[PET-OMAD-S (machine-learned potential)] TiNbRu₄Al₂ intermetallic in P4/mmm, tetragonal (remark: without LO-TO splitting): highest phonon wavenumber at q = 0 (without LO–TO splitting) = 367 cm^-1
[PET-MAD-S 1.6+D3(BJ) (machine-learned potential)] SnZr₃S₂Se₆ in Pm, monoclinic (remark: without LO-TO splitting): highest phonon wavenumber at q = 0 (without LO–TO splitting) = 317 cm^-1
[r2SCAN+D4] Bi₂OSI₂ in P4̄m2, tetragonal (remark: without LO-TO splitting): highest phonon wavenumber at q = 0 (without LO–TO splitting) = 343 cm^-1
[r²SCAN] Sc₃AlN₄ (scandium aluminum nitride) in Pm3̄m, cubic (remark: without LO-TO splitting): highest phonon wavenumber at q = 0 (without LO–TO splitting) = 576 cm^-1
[PET-OMat-S (machine-learned potential)] Fe6CuSn4 in R-3m (remark: without LO-TO splitting): highest phonon wavenumber at q = 0 (without LO–TO splitting) = 246 cm^-1
[GGA-PBEsol] zincblende cadmium telluride in F4̄3m, cubic, (001) biaxial strain, ε = -1.5% (remark: without LO-TO splitting): highest phonon wavenumber at q = 0 (without LO–TO splitting) = 147 cm^-1; vs expt.: unstrained CdTe (F-43m): highest zone-centre phonon 141 cm⁻¹ (Raman scattering)
[RPBE] half-Heusler yttrium platinum bismuthide, +2% axial strain in the [111] direction (remark: without LO-TO splitting): highest phonon wavenumber at q = 0 (without LO–TO splitting) = 148 cm^-1
[PBE+D3(BJ)] LiOH (lithium hydroxide) in P4/nmm, tetragonal, -1.5% axial strain in the [100] direction (remark: without LO-TO splitting): highest phonon wavenumber at q = 0 (without LO–TO splitting) = 3784 cm^-1; vs expt.: unstrained LiOH (P4/nmm): highest zone-centre phonon 3678 cm⁻¹ (powder, infrared absorption)
[PBE+D3(BJ)] Ga2SiTe in P3m1 (remark: without LO-TO splitting): highest phonon wavenumber at q = 0 (without LO–TO splitting) = 383 cm^-1
[GFN1-xTB (tight binding)] cubic titanium monocarbide, -2% axial strain in the [001] direction (remark: without LO-TO splitting): highest phonon wavenumber at q = 0 (without LO–TO splitting) = 449 cm^-1
[PET-MAD-S 1.6 (machine-learned potential)] Pb₂MgSn₂Te₅ (lead magnesium tin telluride) in P4mm, tetragonal (remark: without LO-TO splitting): highest phonon wavenumber at q = 0 (without LO–TO splitting) = 203 cm^-1
[GGA-PBE] ε-FeSi in P213 (remark: without LO-TO splitting): highest phonon wavenumber at q = 0 (without LO–TO splitting) = 466 cm^-1; vs expt.: highest zone-centre phonon 454 cm⁻¹ (cubic B20, single crystal, 4 K, far-infrared reflectivity)